First-principles data

Zr6RuS [P-1]; MACE-MPA-0 (machine-learned potential) (remark: without LO-TO splitting); highest optical phonon frequency at Γ: 403 cm-1
4H hexagonal Ag; EAM (force field); V/N: 17.1 A^3/atom [observed: volume = 18.04 Å³/atom (diffraction)]